Simulation summary

compound, space group, system, method, remark, result, experiment
C20H10N2, "P-1, no. 2", -, rVV10, -, lowest optical phonon at the zone centre (negative if imaginary) 37.27 cm⁻¹, -
TlGeS3, P-31m, -, vdW-DF3-opt2, -, calculated band gap 0.00 eV, -
HHgOF, "Pmn2_1, no. 31", -, HSE06, -, density 7.807 g/cm³; mean distance to the nearest neighbour 1.483 Å; lattice constant a 3.617 Å; lattice constant b 5.706 Å; lattice constant c 4.876 Å; mean distance from the Hg site to its 6 nearest neighbours 2.375 Å, -
NbCo2, "P6_3/mmc, no. 194", -1.5% biaxial strain parallel to (10-10), PBEsol, -, volume 12.0 Å³/atom, unstrained NbCo2 (Fd-3m): volume 12.95 Å³/atom (diffraction)
W2RuPt, P4/mmm, -, HSE03, -, mean Fermi velocity 7.741 10⁵ m/s, -
Ti6TeS, "Pm, no. 6", -, r2SCAN, -, energy of formation -0.62 eV/atom, -
C14H4S12, "P-1, no. 2", -1% biaxial strain parallel to (001), r²SCAN+D3(BJ), -, mean electron mass 2.45 m_e, -
NiAs-type chromium(II) sulfide, "P6_3/mmc, no. 194", lattice parameters set to TiS values, r²SCAN+SOC, -, net moment 1.80 μB/atom, -
BeCuGaS3, Cc, on the lattice of BeCuGaSe3, r2SCAN, -, mean electron mass 0.22 m_e, -
Zn4O3S, "I-42m, no. 121", +1.6% uniaxial strain parallel to [110], HSE06, -, volume 13.7 Å³/atom, -
Au5In, R32, -, PBEsol, -, density of states within about 0.2 eV of the Fermi level 0.302 states/eV per atom, -
Cr3Rh13, "Amm2, no. 38", -, r2SCAN, doubtful, volume 13.7 Å³/atom, -
selenium, "R-3m, no. 166", at a pressure of 2 GPa, r²SCAN+D3(BJ), -, lattice constant a 3.347 Å; lattice constant c 15.10 Å; density 5.371 g/cm³; mean distance to the nearest neighbour 2.152 Å; shortest distance from Se to its first shell of neighbours 2.152 Å; longest distance from Se to its first shell of neighbours 2.152 Å, Se (phase not stated) at ambient pressure: density 4.79 g/cm³ (given as specific gravity)
Cu2CdSiTe4, Ama2, +2.25% shear strain between [100] and [010], r²SCAN0, -, calculated band gap 2.03 eV, -
KCoGaF6, "P312, no. 149", -, PBEsol, -, net moment 0.33 μB/atom, -
TaCrIr6, "P4/mmm, no. 123", -, HSE06, -, volume 14.2 Å³/atom, -
PdAu8, "I4/mmm, no. 139", -, SG4, -, energy of formation -0.04 eV/atom, -
TiZn2Al5, C2/m, -1% biaxial strain in the (010) plane, r2SCAN, -, lattice constant a 16.76 Å; lattice constant b 3.889 Å; lattice constant c 3.856 Å; density 4.168 g/cm³; mean distance to the nearest neighbour 2.613 Å; shortest distance from Al to its first shell of neighbours 2.537 Å, -
Mg3Cd3S4Se2, "P3m1, no. 156", +1.5% biaxial strain parallel to (0001), GAM, -, "hole mass (harmonic mean over directions) 0.546 m_e; energy relative to the unstrained cell 2.688 meV/atom; mean in-plane stress, positive in tension 1.263 GPa", -
Lu5BiSe4, Immm, -, optB88-vdW, -, calculated band gap 0.00 eV, -
GaIn2N3, Imm2, -, TASK, -, onset of strong absorption (10 per μm) 2.603 eV; reflectance at 589 nm 18.24 %; refractive index at 589 nm 2.430; extinction coefficient at 589 nm 0.352; refractive index at 193 nm 2.347; extinction coefficient at 193 nm 0.924, -
CdZn6Se7, R3m, -, r²SCAN+D3(BJ), -, calculated band gap 1.48 eV, -
SrCa2Cr3Ni3P6, F222, -, PBEsol+DMFT, -, largest lasting moment of a d shell in the paramagnet 0.673 μB; largest instantaneous moment of a d shell 2.076 μB; mass enhancement of the quasiparticles 1.472, -
perovskite potassium nickel trifluoride, -, +0.75% biaxial strain parallel to (001), SevenNet-l3i5 (machine-learned potential), -, volume 13.7 Å³/atom, -